{"formula": "SrIr2B2", "sg": "Fddd", "xc": "PET-OMAD-S (machine-learned potential)", "atomic volume [Å^3/atom]": 15, "experimental value": "volume 15.19 Å³/atom (diffraction)"}
{"formula": "MoMnS4Cl", "sg": "P4/nmm, #129", "xc": "r²SCAN+rVV10", "magnetic moment [Bohr magnetons per atom]": 0.0}
{"formula": "NiLi2Sr", "sg": "Cmcm, #63", "xc": "HSE06", "atomic volume [Å^3/atom]": 23}
{"formula": "Sc5Ga4", "sg": "C2/m", "xc": "rVV10", "density of states N(E) averaged over approximately EF ± 0.2 eV [states/eV per atom]": 0.760}
{"formula": "SnCo2Zr2", "sg": "P4/mbm, #127", "case": "-1.5% [001] uniaxial strain", "xc": "r²SCAN", "lattice parameter a [Å]": 7.196, "lattice parameter c [Å]": 3.224, "ρ_calc [g/cc]": 8.336, "average distance from each atom to its closest neighbor [Å]": 2.662, "minimum first-shell coordination distance d_min of Zr [Å]": 2.636, "largest Zr–ligand distance in the first coordination shell [Å]": 2.681}
{"formula": "AlAg2", "sg": "Cmmm, #65", "case": "+1% [010] uniaxial strain", "xc": "PBEsol", "density of states N(E) averaged over approximately EF ± 0.2 eV [states/eV per atom]": 0.255}
{"formula": "BiZrSr2O6", "sg": "P21/c, #14", "xc": "r²SCAN", "atomic volume [Å^3/atom]": 15}
{"formula": "CoLaGe3", "sg": "I4mm, #107", "case": "biaxial ε∥ = +1%, (001) plane", "xc": "r²SCAN", "atomic volume [Å^3/atom]": 19, "experimental value": "unstrained CoLaGe3 (I4mm): volume 18.67 Å³/atom (diffraction)"}